Simulation summary

hexagonal LuCsS2 (No. 194) was studied in r2SCAN+rVV10, where its formation energy equals -2.13 eV/atom.
trigonal Y2GeI2 (No. 164) was studied in r2SCAN+rVV10, where its density equals 5.14 g/cm³, its energy above competing phases equals -56 meV/atom and its cohesive energy equals 4.58 eV/atom.
Within r2SCAN+U, monoclinic HfCoLu2O6 (No. 14) is found to have a density of 9.53 g/cm³ and an energy above competing phases of 62 meV/atom.
Within HSE06 hybrid DFT, hexagonal Al3YC3 (No. 194) is found to have a calculated band gap of 0.60 eV.
Within HSE06 hybrid DFT, tetragonal Ba3TeF4 (No. 123) is found to have a calculated least direct gap of 3.34 eV.
Within r2SCAN+U, Na3VCl6 (P21/c) (remark: the magnetic order is undecided) is found to have a magnetic moment of 0.20 μB/atom.
Within HSE06 hybrid DFT, orthorhombic MoPO4 (No. 63) is found to have a calculated least direct gap of 3.50 eV and a density of 4.52 g/cm³.
CsInSn2Se6 (P1) was studied in HSEsol, where its magnetic moment equals 0.00 μB/atom.
orthorhombic RuAgLu2O6 (No. 58) was studied in r2SCAN meta-GGA, where its magnetic moment equals 0.00 μB/atom.
Within HSE06 hybrid DFT, monoclinic Sc5Cs2SbS10 (No. 6) is found to have a calculated least direct gap of 1.85 eV.
Within r2SCAN meta-GGA, trigonal BiPbMg3 (No. 156) is found to have a calculated band gap of 0.00 eV.
orthorhombic CsPbI3 (caesium lead iodide) (No. 63) was studied in r2SCAN+rVV10, where its formation energy equals -1.18 eV/atom. Experiment gives CsPbI3 (Pnma) a formation enthalpy of -538.9 kJ/mol (solution calorimetry in DMSO).
Within r2SCAN meta-GGA, monoclinic Ag2Cs2F9 (No. 12) is found to have a largest atomic moment of 0.40 μB, a magnetisation of 0.00 T and a lead of parallel spins over the best other order of -2 meV per magnetic atom.
Within r2SCAN, from the elastic constants, tetragonal RuTi4Si3 (No. 140) is found to have a longitudinal sound speed of a polycrystal of 8.10 km/s, a shear sound speed of a polycrystal of 4.93 km/s and a Debye temperature from the elastic constants of 660 K.
monoclinic Ru2NaCsO6 (No. 12) was studied in r2SCAN+rVV10, where its density equals 4.46 g/cm³, its energy above competing phases equals 25 meV/atom and its cohesive energy equals 4.65 eV/atom.
Within r2SCAN meta-GGA, tetragonal Li2CaGeO4 (lithium calcium germanate) (No. 121) is found to have a volume of 10.8 Å³/atom. Experimentally, Li2CaGeO4 (I-42m) has a volume of 10.89 Å³/atom (diffraction).
orthorhombic WV4O13 (No. 25) was studied in r2SCAN meta-GGA, where its calculated band gap equals 1.77 eV.
orthorhombic BaLi2Te2 (No. 62) was studied in r2SCAN+rVV10, where its magnetic moment equals 0.00 μB/atom.
orthorhombic Pt2GdSi (No. 62) was studied in r2SCAN meta-GGA, where its formation energy equals -1.19 eV/atom.
BaNiN (Pnma) was studied in r2SCAN meta-GGA, where its volume equals 19.9 Å³/atom. In the lab, it shows a volume of 19.89 Å³/atom (diffraction).
Within r2SCAN meta-GGA, tetragonal MoSrN2 (No. 129) is found to have a volume of 15.1 Å³/atom.
Within r2SCAN meta-GGA, tetragonal ordered W0.25Mo0.75Si2 (No. 123) is found to have a formation energy of -0.43 eV/atom.
Within HSE06 hybrid DFT, natroxalate (disodium oxalate) is found to have a calculated least direct gap of 5.16 eV.
Within HSE06 hybrid DFT, rhombohedral MgCaS2 (No. 166) is found to have a calculated band gap of 3.78 eV.